Simulation summary

At the DFT (r2SCAN) level, ordered BaCl₀.₄Br₁.₆ in P4/n shows a calculated Eg^dir of 4.987 eV.

At the GW (G0W0@PBE) level, ordered Ga₀.₅Al₀.₅N in P3m1 (+3% uniaxial strain along [0001]) shows a calculated Eg^dir of 3.959 eV.

At the r2SCAN+rVV10 level, W4SSe7 in P3m1 shows a calculated Eg^dir of 1.222 eV.

According to GW (G0W0@LDA), AgTaO3 in Pm-3m has a calculated Eg^dir of 4.039 eV.

According to GLLB-SC, A-type yttrium oxide (+3% shear strain between [11-20] and [0001]) has a calculated Eg^dir of 7.826 eV. In experiments on unstrained Y2O3 (bixbyite, Ia-3), the band gap is 5.5 eV.

According to HSE06@PBE, AgTlTe in Pnma (+1.6% biaxial strain in the (001) plane, other dimensions held) has a calculated Eg^dir of 1.177 eV.

According to HSE06@PBE, ordered In₀.₂₅Ga₀.₅Al₀.₂₅P in Cm has a calculated Eg^dir of 2.096 eV.

According to HSE06@PBE, Os2P2NF in Pc has a calculated Eg^dir of 1.153 eV.

According to HSE06@PBE, SnHf3O8 in C2/m (on the lattice of SnGe3O8) (remark: doubtful: the cells may differ in a second way, such as a distortion that only some of them made, so their differences needn't come from the stated change) has a calculated Eg^dir of 5.605 eV.

At the HSE06@PBE level, ordered Mg₀.₃₇₅Hg₀.₆₂₅S₀.₈₇₅Se₀.₁₂₅ in P3m1 shows a calculated Eg^dir of 0.819 eV.

According to HSE06@PBE, ZnGaAlO₄ in Imma has a calculated Eg^dir of 5.074 eV.

At the DFT-LDA level, Ca3P2 in P-3m1 (+2% uniaxial strain along [11-20], other dimensions held) shows a calculated Eg^dir of 1.504 eV.

At the DFT (PBE) level, wurtzite AlAs in P63mc shows a calculated Eg^dir of 1.768 eV. As measured, AlAs (zincblende, F-43m) has a smallest direct gap of 3.03 eV (300 K, excitonic gap, high impurity content, photoluminescence).

According to hybrid DFT (HSE06), a sheet of In3GaTe4 (+3% biaxial strain in its plane) has a calculated Eg^dir of 1.486 eV.

At the DFT (r2SCAN) level, NaLaHfTiO6 in F-43m shows a calculated Eg^dir of 2.906 eV.

At the DFT-LDA level, Mg₂SnTiO₆ in Pmm2 shows a calculated Eg^dir of 2.414 eV.

At the DFT (PBEsol) level, In₃Al₄P₃As₄ in R3m (+1.6% uniaxial strain along [0001]) shows a calculated Eg^dir of 0.691 eV.

According to hybrid DFT (HSE06), β-cristobalite silica in Fd3̄m (+2% biaxial strain in the (110) plane) has a calculated Eg^dir of 6.889 eV. When unstrained SiO2 (P42/mnm) is measured, the optical gap is 8.75 eV (single crystal, 290 K, optical absorption threshold).

According to DFT (PBE), potassium bifluoride in I4/mcm (+1.5% uniaxial strain along [100], other dimensions held) has a calculated Eg^dir of 7.669 eV.

At the DFT (PBE) level, beta-silicon nitride shows a calculated Eg^dir of 4.517 eV. When Si3N4 (γ, spinel, Fd-3m) is measured, the band gap is 5.05 eV (direct).

At the r2SCAN+D3(BJ) level, ordered WS₀.₅Se₁.₅ in C2/m (+3% biaxial strain in the (100) plane) shows a calculated Eg^dir of 1.341 eV.

According to DFT (PBEsol), theta-alumina in C2/m (+1% uniaxial strain along [010], other dimensions held) has a calculated Eg^dir of 4.482 eV. Experiment gives unstrained Al2O3 (R-3c) a band gap of 9.6 eV (XPS valence edge plus core-level electron energy loss onset).

According to SCAN, ordered CdS₀.₅Se₀.₅ in P3m1 has a calculated Eg^dir of 1.032 eV.

At the r2SCAN0 level, Ga₃PAs₂ in Imm2 shows a calculated Eg^dir of 2.754 eV.